Simulation summary

IrRh (space group Pmmm), -1.5% uniaxial strain along [001]; DFT (PBE); density of states within about 0.2 eV of the Fermi level 1.156 states/eV per atom; energy relative to the unstrained cell 5.126 meV/atom; uniaxial stress, positive in tension -7.865 GPa
cubic BaFeO3 (space group Pm-3m), [001], [110] shear strain component = +1.5%; r2SCAN meta-GGA; theoretical band gap 0.0 eV
tetragonal Ba2Zr2Co3O8 (space group I4/mmm); DFT (PBEsol); net magnetic moment 0.2 μB/atom
monoclinic SnGe2Si3N8 (space group Pm), biaxial ε∥ = -2.4%, (001) plane; DFT (PBEsol); energy relative to the unstrained cell 13.85 meV/atom; mean in-plane stress, positive in tension -7.756 GPa
monoclinic Hf4S3Se3Te2 (space group Pm); DFT (PBE); density of states within about 0.4 eV of the Fermi level 0.166 states/eV per atom
YLuO3 (space group P3m1); PET-MAD-S 1.6 (machine-learned potential); volume 13 Å³/atom
21R-SiC, ε_[0001] = +0.75%, uniaxial; EDIP (force field); volume 10 Å³/atom; vs measured: unstrained SiC (P3m1): volume 10.34 Å³/atom (diffraction)
SnGe (space group I-4m2), +1.6% biaxial strain in the (001) plane; PET-MAD-S 1.6 (machine-learned potential); volume 30 Å³/atom
monoclinic MnFeP2S6 (space group C2); optB88-vdW; net magnetic moment 0.8 μB/atom
HfTaNb2N4 (space group P3m1), P3m1 order with 10% unlike pairs; r2SCAN meta-GGA; energy relative to the P-6m2 order with 40% unlike pairs 1.009 meV/atom
tetragonal HgZnSiSe4 (space group I-4); PW91; formation energy -0.5 eV/atom
Sn3SSe5, sheet; DFT (PBEsol); theoretical band gap 0.9 eV
monoclinic LaAlSi2O7 (space group C2); MACE-MPA-0+D3(BJ) (machine-learned potential) (remark: without LO-TO splitting); highest zone-center phonon frequency 961 cm-1
orthorhombic InOF (space group Fddd); r2SCAN+D3(BJ)-ATM; hole mass (harmonic mean over directions) 0.827 m_e
hexagonal AlBN2 (space group P-6m2); DFT-LDA; theoretical band gap 2.3 eV
orthorhombic ordered Ge0.5Si0.5O2 (space group C222_1); DFT (PBEsol); volume 15 Å³/atom
monoclinic Ge2SiN4 (space group Cc); DFT-LDA (remark: doubtful: it includes the strain energy of another functional's geometry); formation energy -0.7 eV/atom
orthorhombic ordered Si0.5Ge0.5 (space group Pmma), ε_[001] = -2.4%, uniaxial; DFT (PBEsol); theoretical band gap 0.2 eV; vs measured: Si0.5Ge0.5 (alloy, amorphous): optical gap 1.45 eV (film, hydrogenated a-Si,Ge:H, about 50 at.% Ge, glow discharge, Tauc plot)
NbRu (space group P4/mmm); PET-OMat-S (machine-learned potential); volume 16 Å³/atom; vs measured: volume 15.21 Å³/atom (diffraction)
hexagonal Ba2CuTe3 (space group P-6); SevenNet-0 (machine-learned potential) (remark: without LO-TO splitting); highest zone-center phonon frequency 214 cm-1
orthorhombic ordered Si0.5Sn0.5 (space group Pmma); SevenNet-l3i5 (machine-learned potential); shear modulus (Hill average) 24.14 GPa; Young's modulus (Hill average) 63.78 GPa; Poisson's ratio (Hill average) 0.321; Vickers hardness (empirical estimate) 3.645 GPa; longitudinal speed of sound in a polycrystal 4.528 km/s; transverse speed of sound in a polycrystal 2.325 km/s
InGaSeTe (space group P-6m2), at 1 GPa; PBE+D3(BJ); lattice constant a 4.023 Å; lattice constant c 16.32 Å; density 5.681 g/cm³; mean distance to the nearest neighbour 2.632 Å; shortest distance from Te to its first shell of neighbours 2.784 Å; longest distance from Te to its first shell of neighbours 2.784 Å
tetragonal PbAs2Sb2O9 (space group I4/mmm); MACE-MPA-0 (machine-learned potential); volume 15 Å³/atom
trigonal CSnO4 (space group P-3m1), under 2 GPa pressure; DFT (PBE); volume 18 Å³/atom